Calculated properties

Q: What does HSE06+D3, on the crystal relaxed again in that, Reuss's bound, as under hydrostatic pressure give for As2CuO4 (P42/mbc, #135) (remark: relaxed again to a volume 8% smaller than its ground state's)?
A: The compression modulus is 37 GPa.

Task: estimate the r2SCAN result for beta-GaS (P63/mmc).
Answer: compression modulus 26 GPa
Experimentally, GaS (P63/mmc) has a bulk modulus of 37 GPa.

Q: What does vdW-DF3-opt2 give for mullite-type BiMn2O5?
A: The compression modulus is 152 GPa.
In the lab, BiMn2O5 (Pbam) shows a bulk modulus of 138 GPa (synchrotron powder XRD in diamond anvil cell).

Task: estimate the LDA result for AlN3Ti4 (P63/mmc, #194).
Answer: compression modulus 225 GPa
As measured, it has a bulk modulus of 216 GPa (powder, synchrotron X-ray diffraction in a diamond anvil cell to 55 GPa).

Task: estimate the revTPSS result for CaTi2O4-type Cr2MgO4.
Answer: compression modulus 197 GPa
In the lab, it shows a bulk modulus of 185.4 GPa (with its pressure derivative fixed at 4, by x-ray diffraction under pressure).

Q: What does r2SCAN give for dolomite C2CaMgO6 (R-3, #148)?
A: The compression modulus is 99 GPa.
In experiments on it, the bulk modulus is 94.9 GPa (dolomite, isotropic polycrystal average).

Task: estimate the vdW-DF2 result for C54 Si2Ti (Fddd, #70).
Answer: compression modulus 109 GPa
In the lab, it shows a bulk modulus of 148.9 GPa (single crystal, Hill average of Nakamura's measured elastic constants).

Q: What does revPBE+D3 give for cubic F2Sr (Fm-3m, #225)?
A: The compression modulus is 62 GPa.
In experiments on it, the bulk modulus is 71.3 GPa (fluorite, 295 K, adiabatic, ultrasonic pulse).

Q: What does vdW-DF3-opt2 give for ferroelectric NNaO2?
A: The compression modulus is 30 GPa.
Experiment gives NNaO2 (Imm2) a bulk modulus of 21.9 GPa (single crystal, diamond-anvil single-crystal XRD).

Q: What does rVV10 give for Sr (Fm-3m, #225)?
A: The compression modulus is 13 GPa.
In the lab, Sr (Fm-3m) shows a bulk modulus of 11.6 GPa (300 K).

Q: What does r2SCAN0, Reuss's bound, as under hydrostatic pressure give for FeOCl (Pmmn)?
A: The compression modulus is 14 GPa.
Experimentally, it has a bulk modulus of 45 GPa (FeOCl type, 6 K, XRD equation of state).

Q: What does r2SCAN give for BH4Na (P42/nmc, #137)?
A: The compression modulus is 22 GPa.
Experiment gives it a bulk modulus of 22.2 GPa (tetragonal).

Task: estimate the PBEsol, Reuss's bound at 300 K, on the crystal relaxed again in that result for Th3P4-type La3S4.
Answer: compression modulus 80 GPa
Measurements on it find a bulk modulus of 74 GPa.

Task: estimate the r2SCAN+rVV10 result for C15 Fe2Zr (Fd-3m, #227).
Answer: compression modulus 138 GPa
Measurements on it find a bulk modulus of 129 GPa (polycrystal, sound velocities).

Task: estimate the PBE+D3 result for β-Ga2O3 (C2/m).
Answer: compression modulus 162 GPa
Experimentally, Ga2O3 (C2/m) has a bulk modulus of 202 GPa (β).

Q: What does vdW-DF2, Reuss's bound, as under hydrostatic pressure give for rhombohedral Sb (R-3m)?
A: The compression modulus is 15 GPa.
When it is measured, the bulk modulus is 38.3 GPa (measurement temperature between 1 and 300 K).